Experiment gives unstrained Ni (Fm-3m) a volume of 10.94 Å³/atom (diffraction).
Q: What does CHGNet 0.3.0 (machine-learned potential) give for hexagonal close-packed nickel ((112̄0) plane strained biaxially by -1.6%)?
A: The volume is 10.6 Å³ per atom.

Q: What does PBEsol give for V₂NbTaO₁₀ (space group No. 75) (uniaxially strained by +2.4% along [001], zero transverse strain)?
A: The energy relative to the unstrained cell is 2.425 meV/atom and the uniaxial stress, positive in tension is 2.636 GPa.